When δ-H3AlO3 (+1% biaxial strain in the (001) plane) is calculated with DFT-LDA, the calculated E_g (direct) is 5.543 eV.

We ran GGA-PBEsol on monoclinic Mg2GeSiN4 [Pc] (at 2.5 GPa) and found that its unit-cell parameter a is 5.059 Å, its unit-cell parameter b is 5.360 Å, its c is 8.240 Å, its density is 3.858 g/cc, its mean nearest-neighbour distance is 1.836 Å and its minimum first-shell coordination distance d_min of Mg is 2.048 Å.

When tetragonal HgCd2Te3 [I-4m2] is calculated with vdW-DF-cx, the mean atomic volume is 35.5 Å³ per atom.

We ran GGA-PBE on hexagonal NbTa2N3 [P-6] (-2.25% biaxial strain in the (10-10) plane) (remark: doubtful) and found that its N(E) within ~0.2 eV of E_F is 0.109 states/eV per atom.

We ran PBE+D3 on trigonal ZnMg2O3 [P-3m1] (-3% uniaxial strain along [0001]) and found that its E_strain is 7.971 meV per atom and its uniaxial stress (+ tensile, − compressive) is -8.645 GPa.

When Sc2Cd3SnO8 [Cm] is calculated with SevenNet-0+D3(BJ) (machine-learned potential), the polycrystalline shear modulus in the Voigt-Reuss-Hill approximation is 23.12 GPa, the isotropic Young's modulus in the Voigt–Reuss–Hill (VRH) scheme is 64.31 GPa, the Poisson's ratio ν_H in the Hill approximation is 0.391, the isotropic aggregate V_P is 4.762 km/s, the aggregate shear-wave velocity V_S is 2.018 km/s and the θ_D from elastic constants is 281.3 K.

We ran LAK on NiO [R-3m] and found that its calculated band gap E_g is 2.71 eV. When it is measured, the band gap is 3.5 eV (4 K, optical reflectivity).

When trigonal Ge2Y2Te5 [P-3m1] (-0.75% biaxial strain in the (0001) plane) is calculated with HSE06@PBE, the calculated E_g (direct) is 1.427 eV.

When trigonal InScN2 [P3m1] (+1.5% biaxial strain in the (0001) plane, other dimensions held) is calculated with GW (G₀W₀@PBE), the calculated band gap E_g is 1.99 eV.

When CaC2-III [C2/m] is calculated with PET-OMat-S (machine-learned potential), the mean atomic volume is 16.4 Å³ per atom. Experiment gives CaC2 (P-1) a volume of 16.32 Å³/atom (diffraction).

When Mg5Cd3Se8 [P222] is calculated with PET-MAD-S 1.6 (machine-learned potential), the incompressibility is 48 GPa.

We ran GGA-PBEsol on monoclinic Ni3RuGe2Si2 [Pm] and found that its mean atomic volume is 12.8 Å³ per atom.

When orthorhombic CuPt2Fe [Pmmm] (+1% uniaxial strain along [010]) is calculated with EAM (force field), the E_strain is 0.391 meV per atom and the uniaxial stress (+ tensile, − compressive) is 1.000 GPa.

We ran r²SCAN on Al2AsSb [R3m] (+2.4% biaxial strain in the (10-10) plane) and found that its mean atomic volume is 27.0 Å³ per atom.

When orthorhombic NiPdPtFe [Pmmm] (-0.75% biaxial strain in the (010) plane) is calculated with EAM (force field), the mean atomic volume is 12.8 Å³ per atom.

When monoclinic Cd3Mg2SeTe4 [Cm] is calculated with PBE0@PBE, the calculated E_g (direct) is 2.497 eV.

When trigonal W4S3Se4Te [P3m1] (at 2 GPa) is calculated with rev-vdW-DF2, the mean atomic volume is 19.4 Å³ per atom.

We ran rev-vdW-DF2 on monoclinic GeTe3S [Cm] and found that its N(E) within ~0.2 eV of E_F is 0.298 states/eV per atom.

When Sr2PbO4 [Pbam] (-1.5% uniaxial strain along [100]) is calculated with GGA-PBEsol, the longest Pb bond length in the first coordination shell is 2.291 Å and the avg. transverse strain ε_T is 0.468 %.

We ran MACE-MPA-0 (machine-learned potential) on CoTe [P63/mmc] (-0.75% biaxial strain in the (0001) plane) (remark: without LO-TO splitting) and found that its highest-frequency Γ mode without LO–TO splitting is 231 cm-1.

We ran GGA-PBEsol on orthorhombic TaZrSi2 [Immm] and found that its density is 8.287 g/cc, its mean nearest-neighbour distance is 2.629 Å, its unit-cell parameter a is 3.706 Å, its unit-cell parameter b is 4.722 Å, its c is 7.520 Å and its average distance from the Zr site to its 12 nearest neighbors is 2.887 Å.

We ran r²SCAN+D3(BJ) on rhombohedral InSnAu4 [R3] (at 8 GPa) and found that its N(E) within ~0.2 eV of E_F is 0.274 states/eV per atom.

We ran PET-MAD-S 1.6 (machine-learned potential) on rhombohedral CdZnCa4Li2 [R-3m] and found that its formation enthalpy is -0.18 eV per atom.

We ran GGA-PBEsol on rhombohedral MgBaSe2 [R-3m] (remark: without LO-TO splitting) and found that its highest-frequency Γ mode without LO–TO splitting is 235 cm-1.

When orthorhombic PbZnPAs [I212121] is calculated with GGA-PBE, the density is 6.008 g/cc, the mean nearest-neighbour distance is 2.494 Å, the unit-cell parameter a is 5.888 Å, the unit-cell parameter b is 5.919 Å, the c is 12.01 Å and the average distance from the Pb site to its 4 nearest neighbors is 2.706 Å.

When tetragonal Ti2SrBaO6 [I4mm] is calculated with DFT-LDA (remark: doubtful), the mean atomic volume is 11.9 Å³ per atom.

We ran GGA-PBE on cubic Sb [Im-3m] and found that its mean atomic volume is 27.1 Å³ per atom. Measurements on Sb (R-3m) find a volume of 30.21 Å³/atom (299 K, diffraction).

When rhombohedral Mg2PBr [R3m] is calculated with PBE+D3, the calculated E_g (direct) is 0.490 eV.

We ran PBE+D3(BJ) on tetragonal BiIn [P4/nmm] and found that its N(E) within ~0.2 eV of E_F is 0.294 states/eV per atom.

We ran r²SCAN on trigonal VCuCaF6 [P-31c] and found that its largest local magnetic moment (spin contribution) is 2.030 Bohr magnetons.

We ran GGA-PBEsol on monoclinic AlGa2PAs2 [Cm] (-1% biaxial strain in the (001) plane) and found that its mean atomic volume is 21.6 Å³ per atom.

We ran DFT-LDA on Au3Sn [P-6m2] and found that its N(E) within ~0.2 eV of E_F is 0.313 states/eV per atom, its mean Fermi speed is 11.35 10⁵ m/s, its elastic stiffness constant C11 is 187.6 GPa, its elastic stiffness constant C12 is 140.8 GPa, its elastic stiffness constant C13 is 123.5 GPa and its elastic stiffness constant C33 is 179.9 GPa.